DFT results

HfMoNb2N4 (Pmm2) by DFT-PBEsol → atomic volume 10.5 Å³ per atom
SiGe (Imm2), -0.75% biaxial strain in the (100) plane by DFT-PBEsol (remark: without LO-TO splitting) → highest optical phonon frequency at Γ 489 cm-1; vs lab value: Si0.5Ge0.5 (diamond-type random alloy, Fd-3m): highest zone-centre phonon 490 cm⁻¹ (film, 300 K, Raman scattering)
anatase (titanium dioxide) by DFT (LDA) → hole effective mass (harmonic mean over directions) 1.366 m_0; vs lab value: hole mass 0.8 m_e (anatase, 298 K)
Zr2NiZnAl2 (C2/m), under biaxial strain of -3% in the (001) plane by DFT-r2SCAN → DOS within ~0.2 eV of EF 0.585 states/eV per atom
orthorhombic tridymite (silica) (C222_1), under biaxial strain of +1.2% in the (001) plane by HSE06@PBE → calculated direct gap Eg,dir 7.298 eV; vs lab value: unstrained SiO2 (P42/mnm): optical gap 8.75 eV (single crystal, 290 K, optical absorption threshold)
Sr2PbTiO6 (P4/mmm) by SevenNet-0 (machine-learned potential) → atomic volume 14.0 Å³ per atom
lead sulfide (PbS), freestanding sheet by PBE+SOC → conduction-band effective mass 0.16 m_0
SbGaAs2 (P3m1) by DFT-PBE → DOS within ~0.2 eV of EF 0.165 states/eV per atom, average vF 5.605 10⁵ m/s
NaCrSe2 (C2/m), P = 3 GPa by mBJ (remark: not the ground state) → hole effective mass (harmonic mean over directions) 0.529 m_0, maximum site-projected spin moment 2.744 Bohr magnetons; vs lab value: NaCrSe2 (R-3m) at ambient pressure: ordered moment 2.36 μB (for Cr, powder neutron diffraction)
Na4Tl2Fe3O6 (C2/c) by PBE+U → formation energy -1.26 eV/atom
LaLuAl2O6 (P-3m1), P = 9 GPa by DFT-r2SCAN → calculated band gap Eg 4.19 eV
PtNiCu3 (P3m1) by PET-OMat-S (machine-learned potential) → single-crystal elastic constant C44 31.27 GPa, isotropic Poisson ratio (VRH) 0.411, longitudinal wave velocity of the polycrystalline aggregate 4.011 km/s, S-wave velocity of the polycrystalline material 1.558 km/s, Debye temperature from elastic constants 219.6 K
Ti3VWC5 (R3m) by PET-OMAD-S (machine-learned potential) → polycrystalline shear modulus in the Voigt-Reuss-Hill approximation 159.9 GPa, VRH-averaged elastic modulus E 401.8 GPa, single-crystal elastic constant C11 482.4 GPa, single-crystal elastic constant C12 152.8 GPa, single-crystal elastic constant C13 190.7 GPa, single-crystal elastic constant C33 442.2 GPa
ZrNb7 (P2/m), -2.25% biaxial strain in the (100) plane by DFT-PBEsol → atomic volume 17.7 Å³ per atom
Fe5Ni (Cmmm), +4.5% [100]/[010] shear strain by PET-OMat-S (machine-learned potential) → E(ε) − E(0) 3.023 meV per atom, shear stress component 1.873 GPa
LaScAl2O6 (I-42m), at 1.5 GPa by SCAN → atomic volume 10.1 Å³ per atom
aluminum hydride (AlH3) (R-3c), under biaxial strain of -0.75% in the (10-10) plane by HSE06@PBE → calculated band gap Eg 3.74 eV; vs lab value: unstrained AlH3 (R-3c): optical gap 3.72 eV (powder, UV-vis diffuse reflectance absorption edge)
CoPt2Fe (P4/mmm) by DFT (LDA) → net magnetic moment μ 1.36 μB/atom
HfWO5 (I4mm), with the lattice vectors of VWO5 by DFT-PBEsol → calculated band gap Eg 1.61 eV
wurtzite aluminum arsenide (P6_3mc) by DFT-r2SCAN → single-crystal elastic constant C33 161.1 GPa, single-crystal elastic constant C44 35.83 GPa, isotropic Poisson ratio (VRH) 0.258, Vickers hardness (empirical model) 6.607 GPa, longitudinal wave velocity of the polycrystalline aggregate 6.024 km/s, S-wave velocity of the polycrystalline material 3.440 km/s; vs lab value: AlAs (F-43m): longitudinal speed of sound 5.7 km/s (approximate, derived from GaAs/AlAs superlattice line frequencies with elastic model, along growth axis, Raman folded acoustic phonons); AlAs (sphalerite, F-43m): microindentation hardness 5 GPa (50 g load); AlAs (zincblende, F-43m): Poisson's ratio 0.3
Al4AsPN2 (P-42m) by DFT-PBEsol → ρ 3.309 g/cm^3, mean nearest-neighbour (NN) spacing 2.070 Å, a-axis lattice constant 4.943 Å, c 4.966 Å, mean distance between the aluminum site and the 4 closest atoms 2.159 Å
ZrHfTi2O8 (P-1) by HSEsol → calculated direct gap Eg,dir 3.598 eV
Cd2Mg2ZnTe5 (R3m) by DFT (LDA) → formation energy -0.55 eV/atom
Li2PtGa (F-43m), under biaxial strain of -1.5% in the (110) plane by DFT-PBEsol → ρ 8.674 g/cm^3, mean nearest-neighbour (NN) spacing 2.561 Å, shortest Pt–neighbor distance in the first coordination shell 2.569 Å, longest Pt–X distance (X = first-shell neighbor) 2.607 Å, out-of-plane strain ε⊥ for the (110) orientation 1.049 %